Calculated properties

vdW-DF-cx run on CsSnI₃ in Pnma, orthorhombic (remark: it relaxed far from the starting structure) finished: length of lattice vector a = 8.818 Å, b-axis length = 12.314 Å, c lattice constant = 8.328 Å; vs experiment: a = 10.35, b = 4.763, c = 17.684 Å (300 K, X-ray diffraction, on the paper's own axes)
DFT (r2SCAN) run on perovskite YFeO₃ finished: Fe spin magnetic moment ms = 3.80 Bohr magnetons
revPBE run on w-InN finished: longitudinal sound speed cl = 5.32 km s⁻¹, shear-wave speed = 2.84 km s⁻¹, Debye temperature θD = 372 K; vs experiment: Debye temperature = 660 K (wurtzite, calorimetric, calorimetry)
DFT (PBEsol) run on LiCa₃OsO₆ in R-3c, rhombohedral finished: E_form = -2.36 eV atom⁻¹